At the PET-OMat-S (machine-learned potential) level, Bi2RuFeO6 [R3] (+1% biaxial strain in the (0001) plane) shows an E<sub>strain</sub> of 1.779 meV atom⁻¹ and an avg. in-plane stress (+ = tension) of 2.155 GPa.

At the HSE06@PBE level, BiSbNb2Cl16 [C2] shows a theoretical band gap E<sub>g</sub> of 2.7 eV.

At the AM05 level, CdMgV<sub>2</sub>O<sub>7</sub> [No. 5] (remark: doubtful) shows a hole effective mass m<sub>h</sub>* harmonically averaged over directions of 2.308 m_0.

At the PBEsol level, NaScZn<sub>4</sub>As<sub>4</sub> [No. 10] (remark: doubtful) shows a modulus of rigidity (Hill average) of 34.88 GPa, a modulus of elasticity (Hill average) of 88.99 GPa, a Poisson's ratio ν<sub>H</sub> in the Hill approximation of 0.275, a polycrystalline longitudinal sound velocity of 4.534 km s⁻¹, a polycrystalline transverse sound velocity of 2.524 km s⁻¹ and a θ<sub>D</sub> from elastic constants of 313.2 K.

According to PBEsol, CoAg<sub>4</sub>Al<sub>7</sub> [No. 10] (at 4 GPa) has an electronic density of states near the Fermi level (within about 0.4 eV) of 0.399 states/eV per atom.

According to PET-OMat-S (machine-learned potential), Sn2SSe [Pmm2] (-1% uniaxial strain along [010]) has a volume of 27 A^3/atom.

According to optB86b-vdW, SiTa [No. 194] has an electronic density of states near the Fermi level (within about 0.2 eV) of 0.480 states/eV per atom and a ⟨v<sub>F</sub>⟩ of 5.193 10⁵ m/s.

At the MACE-MPA-0+D3(BJ) (machine-learned potential) level, rhombohedral Bi<sub>2</sub>Se<sub>3</sub> [No. 166] shows a volume of 28 A^3/atom. When it is measured, the volume is 28.38 Å³/atom (diffraction).

According to revPBE, Al3SbAs2 [Imm2] (remark: doubtful) has a hole effective mass m<sub>h</sub>* harmonically averaged over directions of 0.201 m_0.

At the PET-OMat-S (machine-learned potential) level, MoNi3Ge2Si2 [Pm] shows a K<sub>0</sub> of 153 GPa.

At the PBE+U level, Sc2BiFeO6 [Cm] (+1% biaxial strain in the (001) plane) shows a magnetization M of 0.5 μ_B/atom.

According to PBEsol, Ni<sub>3</sub>TeO<sub>6</sub> [No. 146] (ferromagnetic (10-10) sheets with alternating magnetization) has a theoretical band gap E<sub>g</sub> of 0.2 eV. When Ni3TeO6 (R3) is measured, the optical gap is 2.6 eV (roughly, the onset of strong interband transitions, at 4.2 and 300 K, from optical transmittance, on a single crystal).